Formula & Symmetry & Theory & Remark & Result & measured \\
\hline
SiSn & F-43m & GFN1-xTB (tight binding) & - & H$_V$ (empirical estimate) 3.635 GPa; longitudinal wave speed c$_L$ in a polycrystal 4.646 km/s; transverse acoustic velocity v$_T$ in polycrystalline form 2.329 km/s; Debye temperature from elastic constants 257.8 K & - \\
zincblende gallium antimonide & - & DFT (PBE) & - & H$_V$ (empirical estimate) 4.400 GPa; longitudinal wave speed c$_L$ in a polycrystal 3.984 km/s; transverse acoustic velocity v$_T$ in polycrystalline form 2.362 km/s; Debye temperature from elastic constants 249.4 K & Knoop hardness 4.48 GPa (sphalerite, varies by 0.27 GPa with indenter orientation), longitudinal speed of sound 4.3 km/s, transverse speed of sound 2.52 km/s, Debye temperature 274 K (zincblende, 200 K, calorimetric) \\
zincblende indium(III) nitride & - & PBEsol+D3(BJ) & - & H$_V$ (empirical estimate) 7.770 GPa; longitudinal wave speed c$_L$ in a polycrystal 5.486 km/s; transverse acoustic velocity v$_T$ in polycrystalline form 2.693 km/s; Debye temperature from elastic constants 364.5 K & InN (P63mc): nanoindentation hardness 8.8 GPa (295 K, nanoindentation on the basal faces), Debye temperature 660 K (calorimetric, fit over narrow temperature range, heat capacity Debye fit) \\
cubic aluminium phosphide (AlP) & Pa$\bar{3}$ & MACE-MPA-0 (machine-learned potential) & - & H$_V$ (empirical estimate) 6.177 GPa; longitudinal wave speed c$_L$ in a polycrystal 7.433 km/s; transverse acoustic velocity v$_T$ in polycrystalline form 4.052 km/s; Debye temperature from elastic constants 501.5 K & AlP (F-43m): microindentation hardness 5.5 GPa, Debye temperature 687 K (300 K) \\
3C-germanium carbide & - & DFT-LDA & - & H$_V$ (empirical estimate) 25.49 GPa; longitudinal wave speed c$_L$ in a polycrystal 8.291 km/s; transverse acoustic velocity v$_T$ in polycrystalline form 5.241 km/s; Debye temperature from elastic constants 762.0 K & - \\
cubic SiC$_7$ & P$\bar{4}$3m & GFN1-xTB (tight binding) & - & H$_V$ (empirical estimate) 42.67 GPa; longitudinal wave speed c$_L$ in a polycrystal 15.17 km/s; transverse acoustic velocity v$_T$ in polycrystalline form 9.191 km/s; Debye temperature from elastic constants 1584 K & - \\
AlSb & F-43m & PET-OMAD-S (machine-learned potential) & - & H$_V$ (empirical estimate) 4.440 GPa; longitudinal wave speed c$_L$ in a polycrystal 4.525 km/s; transverse acoustic velocity v$_T$ in polycrystalline form 2.634 km/s; Debye temperature from elastic constants 282.7 K & Knoop hardness 413 kgf/mm² (zincblende, 300 K), longitudinal speed of sound 4.91 km/s, transverse speed of sound 2.84 km/s, Debye temperature 292 K \\
cubic In$_4$AsN$_3$ & P$\bar{4}$3m & r2SCAN meta-GGA & - & H$_V$ (empirical estimate) 6.221 GPa; longitudinal wave speed c$_L$ in a polycrystal 4.997 km/s; transverse acoustic velocity v$_T$ in polycrystalline form 2.516 km/s; Debye temperature from elastic constants 318.3 K & - \\
zincblende gallium(III) arsenide & F$\bar{4}$3m & GFN1-xTB (tight binding) & - & H$_V$ (empirical estimate) 4.364 GPa; longitudinal wave speed c$_L$ in a polycrystal 4.355 km/s; transverse acoustic velocity v$_T$ in polycrystalline form 2.408 km/s; Debye temperature from elastic constants 276.6 K & Knoop hardness 750 kgf/mm² (50 g load), longitudinal speed of sound 5.24 km/s, transverse speed of sound 3.35 km/s (single crystal, 300 K, piezoelectrically active shear mode), Debye temperature 344 K (0 K) \\
trigonal In$_3$Sb$_2$As & P3m1 & DFT (PBE) & doubtful & H$_V$ (empirical estimate) 2.994 GPa & - \\
zincblende indium(III) antimonide & - & PBEsol+D3(BJ) & - & H$_V$ (empirical estimate) 3.233 GPa; longitudinal wave speed c$_L$ in a polycrystal 3.603 km/s; transverse acoustic velocity v$_T$ in polycrystalline form 1.925 km/s; Debye temperature from elastic constants 197.6 K & microindentation hardness 217 kgf/mm² (zincblende, polycrystal), longitudinal speed of sound 3.4 km/s, transverse speed of sound 1.91 km/s (293 K), Debye temperature 200 K (calorimetric, limit at 0 K) \\
alpha-Sn & Fd-3m & GFN1-xTB (tight binding) & - & H$_V$ (empirical estimate) 2.426 GPa; longitudinal wave speed c$_L$ in a polycrystal 3.741 km/s; transverse acoustic velocity v$_T$ in polycrystalline form 1.675 km/s; Debye temperature from elastic constants 172.9 K & Debye temperature 210 K (gray); Sn (I41/amd): Vickers hardness 5 kgf/mm² (typical value), longitudinal speed of sound 3.3 km/s (isotropic), transverse speed of sound 1.67 km/s (polycrystal, 295 K) \\